Calculations on orthorhombic Sb3AsS6 (Pmc2_1, #26) with DD-r²SCANH with spin-orbit coupling yield a computed E_gap of 1.4 eV.
With an optimally tuned hybrid with spin-orbit coupling, we obtain for Ca3Zr2O7 (Cmcm) a computed E_gap of 5.9 eV.
With DFT-r2SCAN, we obtain for MgGaAlS4 (Pnma) a computed E_gap of 3.3 eV.
Calculations on tetragonal ZnHgSi2P4 (I-4, #82) with DFT-HSE06 yield a computed E_gap of 2.2 eV.
Calculations on monoclinic Ag3CsSe2 (C2/m, #12) with r²SCANh yield a computed E_gap of 1.0 eV.
With DFT-HSE06, we obtain for monoclinic Sr2SiS4 (P2_1/m, #11) a computed E_gap of 4.0 eV. Measurements on it find an optical gap of 4.35 eV (roughly, the onset of absorption, at an unstated temperature, by diffuse reflectance, on a powder).
Calculations on cubic SnZrSrBaO6 (F-43m, #216) with DFT-HSE06 yield a computed E_gap of 6.0 eV.
With DFT-r2SCAN, we obtain for double perovskite WCoBa2O6 a computed E_gap of 1.1 eV. In the lab, it shows a band gap of 2.46 eV (powder, diffuse reflectance).
With DFT-HSE06, we obtain for rhombohedral AlGaZn3O6 (R3m, #160) a computed E_gap of 3.1 eV.
With DFT-HSE06, we obtain for monoclinic Zn2Si2SbAs3 (C2, #5) a computed E_gap of 1.4 eV.
With DFT-r2SCAN, we obtain for tetragonal SnCdCuAgS4 (I-4, #82) a computed E_gap of 0.3 eV.
With DFT-r2SCAN, we obtain for orthorhombic Au8Ba3 (Immm, #71) a computed E_gap of 0.0 eV.
Calculations on rhombohedral CuGeAsTe (R3m, #160) with HSE06+D3 yield a computed E_gap of 0.0 eV.
With DFT-HSE06, we obtain for cubic BeZn3S4 (P-43m, #215) a computed E_gap of 4.0 eV.
With HSEsol, we obtain for orthorhombic TaCuRb2S4 (Fddd, #70) a computed E_gap of 3.4 eV.
With HSEsol, we obtain for monoclinic HgTeO4 (P2/c, #13) a computed E_gap of 2.6 eV.